First-principles data

InAl7P8 (R3m)
functional: GFN1-xTB (tight binding)
mean atomic volume: 22.1 Å3/atom

half-Heusler MgAuSn (F-43m, No. 216)
functional: PW91
mean atomic volume: 23.0 Å3/atom
expt.: volume = 21.95 Å³/atom (diffraction)

tetragonal CaTiO3
functional: DFT-PBE
mean atomic volume: 11.5 Å3/atom
expt.: volume = 11.76 Å³/atom (298 K, diffraction)

ordered W0.75Mo0.25 (P2/m, No. 10), (100) plane strained biaxially by -1.6%
functional: PET-OMAD-S (machine-learned potential)
mean atomic volume: 15.4 Å3/atom

niobium zirconium nitride (Nb5ZrN6) (P-3m1, No. 164)
functional: DFT-PBE
mean atomic volume: 11.0 Å3/atom

BaPbTi2O6 (P4/mmm), at 15 GPa
functional: PET-OMAD-S (machine-learned potential)
mean atomic volume: 11.4 Å3/atom

MgHfSi2O7 (C2, No. 5), (010) plane strained biaxially by -2.4%
functional: PET-MAD-S 1.6 (machine-learned potential)
mean atomic volume: 11.1 Å3/atom

bismuth antimonide (Bi3Sb) (Cm, No. 8), ε_[100] = +1.5%, uniaxial
functional: DFT-PBE
mean atomic volume: 35.9 Å3/atom

ZrNi6Si6 (P6/mmm), -0.75% uniaxial strain along [0001]
functional: DFT-r2SCAN
mean atomic volume: 12.1 Å3/atom

magnesium cadmium zinc telluride (MgCdZnTe3) (P3m1, No. 156)
functional: PBE+D3
mean atomic volume: 32.1 Å3/atom

anti-Ruddlesden-Popper Ca4Sb2O (I4/mmm)
functional: SevenNet-l3i5 (machine-learned potential)
mean atomic volume: 25.9 Å3/atom
expt.: volume = 25.53 Å³/atom (diffraction)

thortveitite-type In2Ge2O7 (C2/m), -1.5% biaxial strain in the (001) plane
functional: PET-OMat-S (machine-learned potential)
mean atomic volume: 13.3 Å3/atom
expt.: unstrained In2Ge2O7 (C2/m): volume = 12.54 Å³/atom (diffraction)